Relaxed structures from a DFT study of Ca on Nb's site in LiNbO3 (R3c)

They can include metastable forms and reference structures, such as a clean host or a free molecule. Learned potentials proposed many of the starting structures, and made any amorphous part.

A periodic cell (CaLi16Nb15O48, charge -1, atomic moments summing to 1.7 μB), relaxed in HSE06 with forces of up to 0.20 eV/Å left:
80
Lattice="-5.1376 -8.8986 0 -10.2753 0 0 -5.1376 -2.9662 -9.2559" pbc="T T T"
Li -12.847 -7.437 -9.234
Li -5.152 -3.003 -9.172
Nb -18.005 -10.369 -8.561
Nb -15.382 -5.97 -8.588
Nb -12.84 -10.377 -8.543
Nb -10.268 -5.937 -8.518
O -14.647 -4.488 -7.802
O -6.831 -2.885 -7.77
O -14.536 -10.563 -7.653
O -9.354 -10.447 -7.746
O -17.277 -8.826 -7.667
O -14.405 -7.314 -7.673
O -6.8 -6.155 -7.731
O -11.948 -6.122 -7.667
O -11.842 -2.807 -7.694
O -12.185 -8.849 -7.645
O -9.294 -7.269 -7.627
O -9.625 -4.408 -7.625
Li -15.374 -8.884 -6.961
Li -7.696 -4.478 -7.012
Li -12.84 -4.437 -6.999
Li -10.313 -8.93 -6.893
Nb -7.643 -7.454 -6.284
Ca -5.15 -3.008 -6.283
Nb -10.265 -2.908 -6.252
Nb -12.841 -7.379 -6.212
O -8.284 -5.835 -5.375
O -6.402 -4.682 -5.377
O -11.362 -4.252 -5.365
O -13.339 -3.129 -5.364
O -16.068 -10.298 -5.339
O -11.019 -10.091 -5.292
O -13.831 -8.744 -5.325
O -8.658 -8.702 -5.338
O -16.298 -7.62 -5.337
O -11.196 -7.489 -5.328
O -13.563 -5.873 -5.344
O -8.666 -3.13 -5.312
Li -12.833 -10.35 -4.639
Li -7.649 -10.306 -4.583
Li -15.421 -5.999 -4.607
Li -10.277 -5.941 -4.546
Nb -10.334 -8.968 -3.962
Nb -15.384 -8.898 -3.907
Nb -12.841 -4.463 -3.854
Nb -7.732 -4.451 -3.846
O -9.609 -7.314 -3.08
O -9.446 -4.635 -3.093
O -4.305 -4.587 -3.109
O -6.988 -2.907 -3.069
O -4.115 -1.367 -3.066
O -6.781 -9.107 -3.036
O -14.758 -7.343 -3.029
O -11.867 -5.845 -3.05
O -9.266 -1.347 -3.034
O -11.94 -9.061 -2.947
O -6.775 -5.795 -2.927
O -12.17 -2.972 -2.929
Li -12.836 -7.409 -2.291
Li -7.771 -7.439 -2.342
Li -10.28 -3.004 -2.279
Li -5.125 -2.942 -2.265
Nb -10.253 -6.005 -1.648
Nb -5.153 -5.934 -1.587
Nb -7.702 -1.467 -1.595
Nb -2.578 -1.466 -1.59
O -8.418 -8.83 -0.759
O -13.726 -6.081 -0.772
O -10.91 -4.424 -0.785
O -8.683 -2.878 -0.797
O -13.529 -8.857 -0.707
O -11.279 -7.293 -0.747
O -6.11 -7.272 -0.693
O -8.602 -6.131 -0.737
O -5.794 -4.399 -0.703
O -3.587 -2.811 -0.706
O -11.198 -1.669 -0.73
O -6.054 -1.68 -0.701
Li -12.784 -4.422 -0.053
Li -10.305 -8.884 -0.011

A periodic cell (CaLi16Nb15O48, charge -2, atomic moments summing to 0.8 μB), relaxed in HSE06 with forces of up to 0.12 eV/Å left:
80
Lattice="-5.1376 -8.8986 0 -10.2753 0 0 -5.1376 -2.9662 -9.2559" pbc="T T T"
Li -10.272 -11.829 -9.168
Li -17.961 -7.417 -9.242
Nb -17.954 -10.36 -8.572
Nb -12.887 -10.398 -8.584
Nb -15.414 -5.925 -8.543
Nb -10.277 -5.926 -8.526
O -9.341 -10.441 -7.804
O -6.827 -2.868 -7.795
O -14.54 -10.567 -7.681
O -17.291 -8.831 -7.669
O -12.208 -8.832 -7.731
O -14.433 -7.32 -7.658
O -9.286 -7.29 -7.663
O -6.801 -6.139 -7.656
O -14.639 -4.48 -7.749
O -9.581 -4.41 -7.663
O -11.826 -2.827 -7.676
O -11.921 -6.124 -7.634
Li -15.447 -8.932 -6.959
Li -10.305 -8.91 -7.01
Li -7.639 -4.453 -6.917
Li -12.845 -4.392 -6.909
Nb -12.908 -7.449 -6.281
Ca -5.133 -2.931 -6.27
Nb -7.742 -7.429 -6.214
Nb -10.271 -2.99 -6.227
O -11.176 -9.947 -5.378
O -13.882 -8.77 -5.351
O -11.2 -7.727 -5.377
O -11.17 -4.371 -5.35
O -16.073 -10.346 -5.335
O -8.686 -8.809 -5.339
O -16.345 -7.62 -5.323
O -8.458 -5.955 -5.331
O -13.491 -5.949 -5.342
O -6.29 -4.526 -5.304
O -13.468 -3.207 -5.299
O -8.612 -3.124 -5.346
Li -12.815 -1.509 -4.653
Li -12.927 -10.354 -4.598
Li -5.154 -5.944 -4.628
Li -10.255 -5.896 -4.524
Nb -12.871 -4.369 -3.957
Nb -7.598 -4.447 -3.967
Nb -15.438 -8.896 -3.919
Nb -10.263 -8.901 -3.854
O -9.567 -7.356 -3.071
O -11.797 -5.816 -3.097
O -9.367 -4.661 -3.067
O -7.004 -2.873 -3.06
O -4.171 -1.424 -3.069
O -6.819 -9.107 -3.039
O -14.751 -7.375 -3.042
O -6.726 -5.802 -2.952
O -4.242 -4.646 -3.049
O -9.276 -1.331 -3.032
O -11.909 -9.048 -2.936
O -12.132 -2.933 -2.945
Li -12.798 -7.354 -2.322
Li -7.734 -7.383 -2.281
Li -10.219 -3.014 -2.344
Li -5.141 -2.998 -2.273
Nb -10.297 -5.869 -1.688
Nb -5.132 -5.939 -1.604
Nb -7.711 -1.486 -1.593
Nb -2.552 -1.501 -1.596
O -8.425 -8.853 -0.793
O -11.275 -7.254 -0.776
O -13.715 -6.095 -0.775
O -8.632 -6.145 -0.781
O -8.697 -2.871 -0.763
O -13.518 -8.873 -0.715
O -6.116 -7.284 -0.735
O -10.949 -4.375 -0.745
O -5.786 -4.396 -0.715
O -3.565 -2.828 -0.712
O -6.054 -1.689 -0.693
O -11.193 -1.647 -0.686
Li -7.712 -4.513 -0.078
Li -10.309 -8.858 -0.013

A periodic cell (CaLi16Nb15O48, charge -3), relaxed in HSE06:
80
Lattice="-5.1376 -8.8986 0 -10.2753 0 0 -5.1376 -2.9662 -9.2559" pbc="T T T"
Li -5.139 -2.964 -9.155
Nb -17.961 -10.356 -8.561
Nb -12.873 -10.373 -8.561
Nb -15.401 -5.962 -8.56
Nb -10.273 -5.93 -8.528
O -9.344 -10.441 -7.792
O -14.644 -4.488 -7.788
O -6.836 -2.87 -7.791
O -14.536 -10.558 -7.673
O -17.284 -8.83 -7.671
O -12.19 -8.829 -7.673
O -14.422 -7.314 -7.668
O -9.302 -7.291 -7.656
O -11.941 -6.104 -7.662
O -6.811 -6.148 -7.678
O -9.586 -4.409 -7.656
O -11.826 -2.823 -7.671
Li -15.412 -8.903 -6.954
Li -10.315 -8.955 -6.916
Li -7.635 -4.463 -6.922
Li -12.866 -4.393 -6.915
Ca -5.136 -2.964 -6.26
Nb -12.83 -7.395 -6.221
Nb -7.731 -7.411 -6.221
Nb -10.269 -2.987 -6.22
O -13.547 -5.892 -5.351
O -16.064 -10.335 -5.335
O -11.067 -10.063 -5.301
O -8.677 -8.785 -5.349
O -13.847 -8.744 -5.335
O -16.338 -7.616 -5.325
O -11.199 -7.497 -5.332
O -8.46 -5.944 -5.342
O -6.304 -4.55 -5.303
O -11.173 -4.356 -5.341
O -13.458 -3.178 -5.298
O -8.611 -3.118 -5.339
Li -12.846 -10.352 -4.634
Li -5.159 -5.943 -4.63
Li -12.821 -1.49 -4.632
Li -10.273 -5.933 -4.547
Nb -10.33 -8.985 -3.954
Nb -12.89 -4.356 -3.954
Nb -7.605 -4.448 -3.956
Nb -15.412 -8.896 -3.923
O -9.619 -7.36 -3.074
O -11.838 -5.788 -3.072
O -9.367 -4.661 -3.076
O -6.799 -9.094 -3.036
O -14.747 -7.368 -3.032
O -4.264 -4.624 -3.04
O -7.005 -2.896 -3.032
O -4.146 -1.386 -3.037
O -9.285 -1.341 -3.03
O -11.952 -9.057 -2.948
O -6.735 -5.818 -2.947
O -12.14 -2.925 -2.944
Li -12.804 -7.356 -2.309
Li -7.778 -7.408 -2.311
Li -10.24 -3.035 -2.309
Li -5.135 -2.969 -2.284
Nb -10.278 -5.934 -1.731
Nb -5.144 -5.935 -1.599
Nb -7.709 -1.475 -1.597
Nb -2.564 -1.481 -1.598
O -8.418 -8.841 -0.771
O -11.289 -7.261 -0.768
O -13.726 -6.09 -0.768
O -8.624 -6.148 -0.764
O -10.915 -4.394 -0.768
O -8.692 -2.868 -0.773
O -13.525 -8.868 -0.709
O -6.111 -7.278 -0.715
O -5.8 -4.396 -0.705
O -3.572 -2.824 -0.706
O -11.199 -1.651 -0.704
O -6.051 -1.676 -0.695
Li -10.302 -8.85 -0.016
Li -7.731 -4.494 -0.021
Li -12.789 -4.447 -0.02

A periodic cell (CaLi16Nb15O48, charge -2, atomic moments summing to 0.8 μB), relaxed in HSE06 with forces of up to 0.20 eV/Å left:
80
Lattice="-5.1376 -8.8986 0 -10.2753 0 0 -5.1376 -2.9662 -9.2559" pbc="T T T"
Li -17.96 -7.406 -9.251
Li -10.265 -11.838 -9.175
Nb -17.947 -10.357 -8.572
Nb -12.878 -10.394 -8.566
Nb -15.403 -5.942 -8.538
Nb -10.274 -5.919 -8.533
O -9.336 -10.446 -7.809
O -14.625 -4.482 -7.772
O -6.83 -2.88 -7.797
O -14.535 -10.568 -7.671
O -17.287 -8.832 -7.664
O -12.18 -8.85 -7.682
O -14.419 -7.318 -7.66
O -9.279 -7.282 -7.671
O -6.8 -6.139 -7.651
O -9.583 -4.409 -7.659
O -11.823 -2.829 -7.677
O -11.925 -6.131 -7.644
Li -15.426 -8.921 -6.953
Li -10.258 -8.907 -7.035
Li -7.646 -4.456 -6.916
Li -12.839 -4.406 -6.913
Ca -5.117 -2.966 -6.294
Nb -12.865 -7.439 -6.247
Nb -7.741 -7.423 -6.219
Nb -10.278 -2.988 -6.223
O -8.715 -8.807 -5.363
O -11.177 -4.374 -5.352
O -16.073 -10.343 -5.332
O -11.202 -10.033 -5.334
O -13.873 -8.761 -5.345
O -11.191 -7.663 -5.342
O -16.348 -7.62 -5.32
O -8.461 -5.958 -5.326
O -13.506 -5.934 -5.341
O -6.292 -4.531 -5.301
O -13.465 -3.201 -5.294
O -8.622 -3.136 -5.34
Li -12.83 -1.499 -4.653
Li -10.284 -5.928 -4.562
Li -5.15 -5.944 -4.628
Li -7.833 -1.479 -4.591
Nb -12.872 -4.366 -3.953
Nb -7.598 -4.448 -3.964
Nb -15.434 -8.888 -3.919
Nb -10.266 -8.875 -3.855
O -11.798 -5.808 -3.085
O -9.366 -4.661 -3.056
O -7.004 -2.871 -3.06
O -4.174 -1.405 -3.08
O -6.817 -9.101 -3.038
O -14.752 -7.371 -3.035
O -9.549 -7.358 -3.043
O -4.246 -4.642 -3.046
O -9.272 -1.329 -3.037
O -11.906 -9.034 -2.935
O -6.73 -5.805 -2.947
O -12.136 -2.926 -2.942
Li -7.719 -7.387 -2.261
Li -12.8 -7.346 -2.309
Li -10.227 -3.005 -2.331
Li -5.138 -2.984 -2.286
Nb -10.288 -5.856 -1.683
Nb -5.134 -5.931 -1.599
Nb -7.711 -1.483 -1.599
Nb -2.547 -1.492 -1.596
O -8.421 -8.842 -0.79
O -11.273 -7.246 -0.771
O -13.717 -6.089 -0.771
O -8.699 -2.865 -0.767
O -13.512 -8.866 -0.722
O -6.119 -7.277 -0.728
O -8.633 -6.13 -0.749
O -10.952 -4.364 -0.741
O -5.792 -4.392 -0.712
O -3.573 -2.821 -0.717
O -6.053 -1.683 -0.694
O -11.196 -1.642 -0.69
Li -10.301 -8.851 -0.018
Li -7.71 -4.494 -0.028

A periodic cell (CaLi16Nb15O48, charge -1), relaxed in HSE06 with forces of up to 0.20 eV/Å left:
80
Lattice="-5.1376 -8.8986 0 -10.2753 0 0 -5.1376 -2.9662 -9.2559" pbc="T T T"
Li -17.969 -7.416 -9.247
Li -12.828 -7.392 -9.232
Li -15.469 -3.128 -9.241
Nb -17.755 -10.323 -8.656
Nb -15.446 -5.981 -8.583
Nb -12.833 -10.366 -8.505
Nb -10.254 -5.945 -8.526
O -14.741 -4.483 -7.831
O -6.801 -2.885 -7.786
O -11.637 -2.842 -7.808
O -17.236 -8.816 -7.68
O -14.425 -7.301 -7.672
O -9.307 -7.331 -7.662
O -11.95 -6.092 -7.692
O -6.852 -6.138 -7.695
O -14.468 -10.535 -7.613
O -12.156 -8.813 -7.614
O -9.57 -4.443 -7.638
O -19.123 -10.737 -7.196
Li -12.899 -4.307 -7.088
Li -15.381 -8.871 -6.904
Li -7.707 -4.488 -6.94
Li -10.298 -8.892 -6.775
Nb -7.734 -7.38 -6.215
Nb -12.846 -7.342 -6.25
Ca -5.293 -3.055 -6.177
Nb -10.296 -2.967 -6.237
O -13.44 -2.554 -6.036
O -13.561 -5.721 -5.42
O -16.007 -10.301 -5.347
O -11.094 -10.047 -5.294
O -13.848 -8.651 -5.319
O -8.728 -8.692 -5.315
O -16.353 -7.609 -5.315
O -11.25 -7.447 -5.299
O -8.498 -5.926 -5.341
O -11.326 -4.277 -5.33
O -8.638 -3.17 -5.343
O -6.321 -4.665 -5.239
Li -7.667 -10.262 -4.68
Li -12.894 -10.338 -4.62
Li -15.407 -5.991 -4.609
Li -10.233 -5.94 -4.588
Nb -7.633 -4.467 -3.952
Nb -10.378 -8.972 -3.946
Nb -15.419 -8.886 -3.914
Nb -12.813 -4.575 -3.88
O -12.268 -2.914 -3.154
O -6.816 -9.096 -3.059
O -9.455 -4.668 -3.079
O -4.263 -4.617 -3.089
O -14.752 -7.337 -3.029
O -9.665 -7.327 -3.041
O -7.041 -2.912 -3.048
O -4.187 -1.373 -3.045
O -9.293 -1.321 -3.024
O -11.983 -9.058 -2.926
O -11.952 -5.861 -2.946
O -6.787 -5.828 -2.867
Li -12.887 -7.475 -2.273
Li -7.778 -7.481 -2.346
Li -10.307 -2.983 -2.341
Li -5.158 -2.985 -2.28
Nb -10.131 -5.906 -1.685
Nb -5.191 -5.962 -1.593
Nb -7.72 -1.492 -1.576
Nb -2.619 -1.49 -1.643
O -8.376 -8.842 -0.769
O -10.97 -4.448 -0.778
O -8.712 -2.885 -0.78
O -11.221 -1.746 -0.816
O -11.192 -7.297 -0.732
O -8.553 -6.108 -0.711
O -5.785 -4.414 -0.709
O -3.585 -2.842 -0.729
O -6.053 -1.714 -0.715
O -13.524 -8.88 -0.644
O -6.065 -7.309 -0.648
O -13.777 -6.192 -0.631
Li -5.111 -0.035 -0.034

A periodic cell (CaLi16Nb15O48, charge +3), relaxed in DD-RSH-CAM with forces of up to 0.19 eV/Å left:
80
Lattice="-5.1376 -8.8986 0 -10.2753 0 0 -5.1376 -2.9662 -9.2559" pbc="T T T"
Nb -18.051 -10.487 -8.61
Nb -15.334 -5.935 -8.601
Nb -10.285 -5.899 -8.553
Nb -12.881 -10.379 -8.55
O -9.391 -10.487 -7.758
O -6.747 -6.207 -7.762
O -6.891 -2.931 -7.841
O -14.563 -10.613 -7.675
O -17.26 -8.902 -7.665
O -14.394 -7.34 -7.673
O -11.931 -6.204 -7.687
O -14.591 -4.516 -7.748
O -9.233 -7.18 -7.634
O -9.688 -4.392 -7.617
O -11.912 -2.821 -7.639
O -12.17 -8.952 -7.539
Li -10.242 -8.789 -7.329
Li -7.777 -4.534 -7.251
Li -15.361 -8.988 -6.97
Li -12.737 -4.524 -7.043
Nb -7.562 -7.571 -6.469
Ca -5.272 -3.095 -6.402
Nb -12.971 -7.377 -6.284
Nb -10.28 -2.92 -6.232
O -7.868 -5.62 -5.529
O -6.632 -4.865 -5.451
O -16.055 -10.278 -5.36
O -8.787 -8.663 -5.412
O -13.53 -5.833 -5.385
O -13.842 -8.716 -5.298
O -16.346 -7.652 -5.333
O -11.203 -7.528 -5.345
O -11.455 -4.192 -5.342
O -8.703 -3.141 -5.263
O -3.552 -2.787 -4.938
Li -17.852 -10.132 -4.706
Li -5.171 -6.03 -4.553
Li -10.507 -5.7 -4.576
Li -7.981 -1.463 -4.484
O -4.62 -2.297 -4.166
Nb -10.283 -8.527 -4.028
Nb -15.428 -8.88 -3.9
Nb -12.831 -4.465 -3.836
Nb -7.778 -4.425 -3.77
O -4.152 -1.329 -3.26
O -11.831 -9.159 -3.163
O -6.832 -9.157 -3.066
O -9.492 -4.672 -3.093
O -4.282 -4.7 -3.086
O -7.03 -2.87 -3.072
O -14.812 -7.35 -3.013
O -9.531 -7.247 -3.024
O -11.857 -5.835 -3.037
O -9.267 -1.308 -3.031
O -6.8 -5.746 -2.921
O -12.195 -2.993 -2.875
Li -12.865 -7.414 -2.334
Li -10.276 -2.972 -2.349
Li -7.65 -7.43 -2.243
Li -5.17 -3.087 -2.231
Nb -5.129 -5.934 -1.578
Nb -7.678 -1.483 -1.636
Nb -2.49 -1.483 -1.563
Nb -10.3 -5.913 -1.53
O -8.422 -8.839 -0.854
O -13.494 -8.824 -0.791
O -11.288 -7.279 -0.752
O -10.946 -4.364 -0.762
O -8.673 -2.85 -0.803
O -6.171 -7.24 -0.712
O -13.75 -6.089 -0.724
O -8.645 -6.094 -0.68
O -5.769 -4.38 -0.71
O -3.601 -2.765 -0.728
O -6.064 -1.665 -0.717
O -11.159 -1.647 -0.679
Li -12.834 -4.38 -0.161
Li -10.272 -8.867 -0.034
Li -5.198 -8.846 -0.045
Li -7.649 -4.453 -0.05

A periodic cell (CaLi16Nb15O48, charge +2, atomic moments summing to 0.9 μB), relaxed in DD-RSH-CAM with forces of up to 0.19 eV/Å left:
80
Lattice="-5.1376 -8.8986 0 -10.2753 0 0 -5.1376 -2.9662 -9.2559" pbc="T T T"
Li -15.429 -11.833 -9.249
Nb -18.058 -10.467 -8.592
Nb -15.323 -5.968 -8.62
Nb -10.287 -5.889 -8.553
Nb -12.92 -10.363 -8.547
O -7.002 -2.964 -7.878
O -6.729 -6.209 -7.764
O -14.555 -4.527 -7.825
O -9.387 -10.413 -7.746
O -17.248 -8.886 -7.661
O -14.363 -7.322 -7.689
O -11.916 -6.203 -7.657
O -14.587 -10.572 -7.642
O -12.158 -8.946 -7.554
O -9.219 -7.142 -7.592
O -9.718 -4.366 -7.621
O -11.935 -2.813 -7.618
Li -7.824 -4.576 -7.266
Li -10.256 -8.737 -7.193
Li -15.325 -8.933 -6.955
Li -12.757 -4.546 -7.047
Ca -5.329 -3.112 -6.608
Nb -7.56 -7.581 -6.441
Nb -12.88 -7.413 -6.233
Nb -10.302 -2.907 -6.203
O -7.847 -5.621 -5.535
O -8.743 -8.665 -5.376
O -13.501 -5.869 -5.354
O -6.616 -4.843 -5.448
O -16.12 -10.304 -5.314
O -13.864 -8.744 -5.335
O -11.192 -7.668 -5.334
O -16.318 -7.628 -5.343
O -11.416 -4.234 -5.328
O -8.707 -3.117 -5.264
O -3.657 -3.011 -5.082
Li -15.411 -6.016 -4.561
Li -7.661 -10.227 -4.537
Li -10.496 -5.831 -4.545
O -4.799 -2.702 -4.498
Li -7.957 -1.442 -4.484
Nb -15.424 -8.86 -3.907
Nb -10.174 -8.669 -3.869
Nb -12.802 -4.5 -3.829
Nb -7.775 -4.399 -3.78
O -11.854 -9.134 -3.127
O -9.485 -4.646 -3.1
O -7.013 -2.846 -3.081
O -6.773 -9.093 -3.01
O -14.804 -7.34 -3.01
O -9.518 -7.21 -3.028
O -11.838 -5.87 -3.029
O -4.235 -4.723 -3.047
O -12.261 -2.942 -2.963
O -9.258 -1.29 -3.036
O -4.082 -1.133 -3.001
O -6.793 -5.711 -2.916
Li -5.066 -2.947 -2.448
Li -12.864 -7.431 -2.337
Li -10.334 -2.913 -2.338
Li -7.629 -7.38 -2.227
Nb -5.125 -5.903 -1.561
Nb -7.677 -1.478 -1.636
Nb -2.579 -1.41 -1.565
Nb -10.29 -5.917 -1.537
O -13.495 -8.806 -0.79
O -8.433 -8.762 -0.8
O -10.96 -4.363 -0.794
O -8.664 -2.862 -0.841
O -11.264 -7.269 -0.716
O -6.162 -7.233 -0.719
O -13.736 -6.074 -0.719
O -8.635 -6.062 -0.679
O -5.766 -4.372 -0.679
O -3.592 -2.744 -0.689
O -11.179 -1.662 -0.746
O -6.082 -1.643 -0.681
Li -15.469 -8.872 -0.277
Li -12.828 -4.352 -0.153
Li -7.647 -4.441 -0.007

A periodic cell (CaLi16Nb15O48, charge +1), relaxed in DD-RSH-CAM with forces of up to 0.17 eV/Å left:
80
Lattice="-5.1376 -8.8986 0 -10.2753 0 0 -5.1376 -2.9662 -9.2559" pbc="T T T"
Nb -17.954 -10.354 -8.621
Nb -10.274 -5.891 -8.59
Nb -12.864 -10.391 -8.528
Nb -15.396 -5.912 -8.533
O -9.365 -10.5 -7.9
O -9.24 -7.243 -7.765
O -6.913 -2.916 -7.761
O -14.573 -10.58 -7.69
O -17.342 -8.851 -7.655
O -14.419 -7.32 -7.65
O -11.931 -6.217 -7.719
O -14.571 -4.516 -7.728
O -11.884 -2.828 -7.701
O -6.779 -6.135 -7.605
O -9.678 -4.418 -7.624
O -12.141 -8.965 -7.504
Li -10.186 -8.839 -7.402
Li -12.724 -4.516 -7.095
Li -15.477 -8.927 -6.991
Li -7.734 -4.454 -6.904
Ca -5.17 -2.984 -6.415
Nb -12.957 -7.376 -6.284
Nb -7.741 -7.376 -6.297
Nb -10.324 -2.906 -6.283
O -8.896 -8.8 -5.478
O -16.079 -10.27 -5.385
O -13.523 -5.845 -5.38
O -11.483 -4.181 -5.382
O -13.863 -8.719 -5.315
O -16.44 -7.642 -5.302
O -11.231 -7.472 -5.319
O -8.515 -5.978 -5.339
O -6.347 -4.477 -5.298
O -8.756 -3.19 -5.316
O -3.526 -2.786 -4.872
Li -7.599 -10.092 -4.736
Li -10.315 -5.649 -4.688
Li -5.182 -5.89 -4.636
Li -7.998 -1.539 -4.484
Nb -10.294 -8.534 -4.051
O -4.59 -2.313 -4.086
Nb -7.642 -4.522 -3.975
Nb -15.427 -8.871 -3.924
Nb -12.794 -4.485 -3.829
O -11.836 -9.24 -3.246
O -4.112 -1.305 -3.233
O -6.822 -9.168 -3.056
O -9.458 -4.724 -3.066
O -4.233 -4.716 -3.066
O -9.293 -1.326 -3.055
O -14.782 -7.382 -3.022
O -11.836 -5.852 -3.042
O -6.749 -5.834 -2.961
O -7.127 -2.951 -3.046
O -9.522 -7.364 -2.944
O -12.139 -3.019 -2.848
Li -10.192 -3.016 -2.397
Li -12.832 -7.423 -2.285
Li -5.231 -3.128 -2.277
Li -7.65 -7.443 -2.23
Nb -7.7 -1.519 -1.652
Nb -5.146 -5.95 -1.611
Nb -10.228 -5.828 -1.579
Nb -2.473 -1.492 -1.556
O -8.398 -8.852 -0.823
O -13.435 -8.837 -0.85
O -11.274 -7.235 -0.798
O -13.741 -6.099 -0.785
O -5.788 -4.399 -0.752
O -8.708 -2.828 -0.756
O -3.593 -2.782 -0.756
O -6.042 -1.695 -0.763
O -6.159 -7.261 -0.698
O -8.615 -6.08 -0.664
O -10.949 -4.362 -0.683
O -11.161 -1.625 -0.632
Li -15.331 -8.809 -0.076
Li -10.294 -8.841 -0.121
Li -7.668 -4.411 -0.091
Li -2.597 -4.437 -0.048

A periodic cell (CaLi16Nb15O48, atomic moments summing to 0.9 μB), relaxed in DD-RSH-CAM with forces of up to 0.13 eV/Å left:
80
Lattice="-5.1376 -8.8986 0 -10.2753 0 0 -5.1376 -2.9662 -9.2559" pbc="T T T"
Li -17.961 -7.414 -9.242
Li -12.806 -7.39 -9.23
Nb -17.624 -10.329 -8.763
Nb -15.438 -5.975 -8.57
Nb -12.858 -10.361 -8.517
Nb -10.245 -5.961 -8.527
O -14.748 -4.469 -7.808
O -11.687 -2.85 -7.775
O -6.839 -2.889 -7.806
O -17.284 -8.865 -7.668
O -6.838 -6.174 -7.686
O -11.943 -6.141 -7.704
O -14.49 -10.551 -7.621
O -12.193 -8.828 -7.6
O -14.425 -7.28 -7.65
O -9.299 -7.318 -7.637
O -9.604 -4.446 -7.627
O -8.905 -10.723 -7.197
Li -12.83 -4.452 -7.216
Li -7.736 -4.515 -6.968
Li -15.392 -8.869 -6.892
Li -10.396 -8.769 -6.726
Nb -7.731 -7.389 -6.202
Nb -12.861 -7.349 -6.239
Ca -5.388 -3.051 -6.196
Nb -10.271 -2.959 -6.226
O -13.535 -2.334 -6.114
O -13.536 -5.72 -5.411
O -16.003 -10.309 -5.327
O -11.071 -10.038 -5.28
O -13.856 -8.651 -5.306
O -8.726 -8.7 -5.304
O -16.356 -7.634 -5.312
O -11.256 -7.456 -5.302
O -8.472 -5.941 -5.316
O -11.389 -4.22 -5.345
O -8.632 -3.184 -5.341
O -6.309 -4.668 -5.23
Li -12.879 -10.333 -4.613
Li -7.601 -10.184 -4.553
Li -15.392 -5.997 -4.625
Li -10.225 -5.957 -4.628
Nb -10.366 -8.965 -3.922
Nb -15.405 -8.887 -3.909
Nb -12.796 -4.593 -3.852
Nb -7.598 -4.485 -3.934
O -9.45 -4.642 -3.095
O -4.241 -4.638 -3.085
O -12.288 -2.913 -3.145
O -6.795 -9.114 -3.044
O -14.763 -7.332 -3.029
O -9.651 -7.312 -3.049
O -7.046 -2.92 -3.034
O -4.166 -1.36 -3.038
O -9.27 -1.3 -3.007
O -11.964 -9.066 -2.908
O -11.912 -5.873 -2.944
O -6.778 -5.821 -2.851
Li -12.897 -7.472 -2.369
Li -7.764 -7.494 -2.366
Li -10.305 -2.938 -2.355
Li -5.146 -3 -2.281
Nb -10.079 -5.851 -1.728
Nb -5.165 -5.978 -1.571
Nb -7.709 -1.497 -1.567
Nb -2.618 -1.494 -1.625
O -8.366 -8.837 -0.781
O -11.113 -7.317 -0.753
O -10.948 -4.471 -0.756
O -8.718 -2.87 -0.768
O -11.223 -1.772 -0.808
O -13.742 -6.215 -0.665
O -8.54 -6.106 -0.715
O -5.746 -4.425 -0.699
O -3.587 -2.83 -0.709
O -6.055 -1.735 -0.7
O -13.49 -8.879 -0.614
O -6.058 -7.297 -0.628
Li -10.346 -0.17 -0.031
Li -5.065 -0.098 -0.014

A periodic cell (CaLi16Nb15O48, charge -1, atomic moments summing to 1.6 μB), relaxed in DD-RSH-CAM with forces of up to 0.14 eV/Å left:
80
Lattice="-5.1376 -8.8986 0 -10.2753 0 0 -5.1376 -2.9662 -9.2559" pbc="T T T"
Li -10.306 -2.983 -9.255
Nb -15.379 -5.961 -8.57
Nb -10.268 -5.952 -8.56
Nb -12.874 -10.385 -8.543
Nb -17.997 -10.348 -8.535
O -9.373 -10.396 -7.793
O -14.631 -4.483 -7.809
O -6.878 -2.904 -7.79
O -14.548 -10.583 -7.66
O -17.305 -8.816 -7.656
O -14.408 -7.297 -7.664
O -11.938 -6.181 -7.711
O -6.778 -6.114 -7.672
O -9.691 -4.389 -7.669
O -12.201 -8.869 -7.632
O -9.27 -7.237 -7.64
O -11.909 -2.803 -7.602
Li -12.814 -4.527 -7.056
Li -15.396 -8.891 -6.974
Li -7.793 -4.479 -7.036
Li -10.308 -8.899 -6.917
Ca -5.166 -2.936 -6.372
Nb -12.827 -7.395 -6.227
Nb -7.67 -7.403 -6.244
Nb -10.277 -2.956 -6.229
O -13.484 -5.83 -5.399
O -8.306 -5.83 -5.373
O -8.63 -3.177 -5.354
O -16.042 -10.318 -5.331
O -11.022 -10.074 -5.283
O -13.84 -8.72 -5.321
O -8.678 -8.669 -5.319
O -16.316 -7.621 -5.332
O -11.204 -7.496 -5.325
O -11.297 -4.277 -5.329
O -6.172 -4.607 -5.239
O -13.492 -2.992 -5.231
Li -12.826 -10.369 -4.656
Li -7.643 -10.229 -4.575
Li -15.308 -6.026 -4.601
Li -10.243 -5.992 -4.57
Nb -10.332 -8.976 -3.959
Nb -15.389 -8.91 -3.927
Nb -12.791 -4.472 -3.865
Nb -7.765 -4.479 -3.852
O -6.782 -9.133 -3.058
O -14.783 -7.34 -3.051
O -9.648 -7.305 -3.067
O -4.253 -4.624 -3.126
O -7.029 -2.927 -3.088
O -4.115 -1.358 -3.059
O -11.874 -5.842 -3.003
O -9.436 -4.641 -3.046
O -9.263 -1.322 -3.029
O -11.935 -9.07 -2.946
O -6.796 -5.789 -2.916
O -12.158 -2.987 -2.919
Li -7.778 -7.452 -2.353
Li -12.853 -7.431 -2.278
Li -5.127 -2.977 -2.324
Li -10.29 -3.01 -2.234
Nb -10.267 -6.01 -1.619
Nb -5.152 -5.952 -1.602
Nb -7.703 -1.467 -1.6
Nb -2.571 -1.473 -1.602
O -8.394 -8.83 -0.788
O -13.736 -6.114 -0.789
O -10.908 -4.428 -0.756
O -8.698 -2.859 -0.798
O -13.503 -8.863 -0.704
O -11.27 -7.297 -0.7
O -6.116 -7.26 -0.695
O -8.622 -6.138 -0.721
O -5.766 -4.394 -0.734
O -3.578 -2.802 -0.704
O -11.199 -1.678 -0.733
O -6.061 -1.697 -0.716
Li -7.7 -4.466 -0.004
Li -12.779 -4.422 -0.045
Li -10.282 -0.032 0
